Simulation summary

crystal & space group & case & functional & remark & result & measured \\
\hline
Nb1 Rh3 & No. 194 & - & PBEsol & - & mean density of states in a window of roughly ±0.2 eV centred on E$_F$ 0.625 states/eV per atom; Voigt–Reuss–Hill shear modulus 148.6 GPa; Young's modulus (Voigt–Reuss–Hill average) 379.2 GPa; c$_{11}$ 491.2 GPa; c$_{12}$ 179.2 GPa; c$_{13}$ 164.8 GPa & - \\
Ni4BPb & P4/mmm & - & optB88-vdW & - & mean density of states in a window of roughly ±0.2 eV centred on E$_F$ 0.660 states/eV per atom & - \\
Al5 Rh1 Zr1 & No. 123 & under biaxial strain of -1.6% in the (100) plane & PBEsol & - & mean density of states in a window of roughly ±0.2 eV centred on E$_F$ 0.326 states/eV per atom; strain-induced change in total energy 7.967 meV/atom; average in-plane normal stress (+ tensile, − compressive) -4.742 GPa & - \\
Hf1 O6 Rh1 Sr2 & No. 225 & under 10 GPa & LDA & - & mean density of states in a window of roughly ±0.2 eV centred on E$_F$ 0.467 states/eV per atom & - \\
Fe4 Ni2 Pd1 Pt1 & No. 65 & under 10 GPa & LDA & - & mean density of states in a window of roughly ±0.2 eV centred on E$_F$ 0.746 states/eV per atom; degree of spin polarisation around E$_F$ -10.22 %; largest single-site spin moment (m$_{max}$) 2.524 μB; magneto-crystalline anisotropy energy per atom (positive values indicate an easy axis) -0.027 meV/atom; magnetocrystalline anisotropy energy per unit volume (positive values favor an easy axis) -0.378 MJ/m³; orbital moment of the most magnetic element 0.057 μB & - \\
Hf3Au5 & P4/mmm & - & r2SCAN & - & mean density of states in a window of roughly ±0.2 eV centred on E$_F$ 0.486 states/eV per atom & - \\
L10 NiFe & P4/mmm & - & LDA & - & mean density of states in a window of roughly ±0.2 eV centred on E$_F$ 0.732 states/eV per atom; mean Fermi velocity ⟨v$_F$⟩ 4.038 10⁵ m/s; degree of spin polarisation around E$_F$ -29.43 %; largest single-site spin moment (m$_{max}$) 2.478 μB & NiFe (alloy, Fm-3m): ordered moment 2.6 μB (for Fe, neutron diffuse scattering) \\
A15 V3Au & Pm-3n & - & AM05 & - & mean density of states in a window of roughly ±0.2 eV centred on E$_F$ 1.788 states/eV per atom & - \\
C4 Si3 Ta1 & No. 160 & - & r2SCAN & - & mean density of states in a window of roughly ±0.2 eV centred on E$_F$ 0.308 states/eV per atom & - \\
Cd1 Ni8 & No. 139 & - & HSE06 & - & mean density of states in a window of roughly ±0.2 eV centred on E$_F$ 0.261 states/eV per atom; degree of spin polarisation around E$_F$ -11.91 %; largest single-site spin moment (m$_{max}$) 0.810 μB & - \\
Ag & Im-3m & +1.2% uniaxial strain along [001] & HSE06 & - & mean density of states in a window of roughly ±0.2 eV centred on E$_F$ 0.244 states/eV per atom; mean Fermi velocity ⟨v$_F$⟩ 16.07 10⁵ m/s & - \\
Nb3W2Mo4 & P-3m1 & - & SCAN & doubtful & mean density of states in a window of roughly ±0.2 eV centred on E$_F$ 0.507 states/eV per atom & - \\
Al2 Ge1 La2 Pb3 & No. 156 & -0.8% [11$\bar{2}$0] uniaxial strain & PBEsol & - & mean density of states in a window of roughly ±0.2 eV centred on E$_F$ 0.550 states/eV per atom; strain-induced change in total energy 0.166 meV/atom; longitudinal stress in uniaxial tension (+) or compression (−) -0.284 GPa & - \\
Au7 Ge1 & No. 225 & - & r²SCAN+rVV10 & doubtful & mean density of states in a window of roughly ±0.2 eV centred on E$_F$ 0.295 states/eV per atom & - \\
In3 Pt2 & No. 164 & uniaxial [11$\bar{2}$0] strain of -3%, laterally clamped & r2SCAN & - & mean density of states in a window of roughly ±0.2 eV centred on E$_F$ 0.214 states/eV per atom; longitudinal stress in uniaxial tension (+) or compression (−) -5.618 GPa & - \\
B1 Rh2 & No. 58 & under 4 GPa & WC & - & mean density of states in a window of roughly ±0.2 eV centred on E$_F$ 0.856 states/eV per atom & - \\
TiS2 & R-3m & - & rVV10 & - & mean density of states in a window of roughly ±0.2 eV centred on E$_F$ 0.130 states/eV per atom & - \\
Hg3Ag & Pmm2 & on the lattice of Au3Ag & HISS & - & mean density of states in a window of roughly ±0.2 eV centred on E$_F$ 0.219 states/eV per atom & - \\
C1 Ti3 & No. 63 & - & r²SCAN+rVV10 & - & mean density of states in a window of roughly ±0.2 eV centred on E$_F$ 0.829 states/eV per atom & - \\
In4 Pt1 & No. 229 & - & optB86b-vdW & doubtful & mean density of states in a window of roughly ±0.2 eV centred on E$_F$ 0.571 states/eV per atom & - \\
RhCu7 & Fm-3m & - & OFR2 & - & mean density of states in a window of roughly ±0.2 eV centred on E$_F$ 0.465 states/eV per atom & - \\
Mo5 Ta2 & No. 166 & under biaxial strain of -1% in the (10$\bar{1}$0) plane & PBEsol & - & mean density of states in a window of roughly ±0.2 eV centred on E$_F$ 0.459 states/eV per atom; strain-induced change in total energy 4.374 meV/atom; average in-plane normal stress (+ tensile, − compressive) -4.229 GPa & - \\
Al3 Cu1 Ru1 & No. 107 & - & WC & - & mean density of states in a window of roughly ±0.2 eV centred on E$_F$ 0.279 states/eV per atom & - \\
perovskite SrVO$_3$ & - & strained +4.5% in shear between [110] and [001] & rMS-RPBEl & - & mean density of states in a window of roughly ±0.2 eV centred on E$_F$ 0.299 states/eV per atom; degree of spin polarisation around E$_F$ 96.39 %; largest single-site spin moment (m$_{max}$) 1.037 μB; strain-induced change in total energy 8.315 meV/atom; shear stress 5.145 GPa & - \\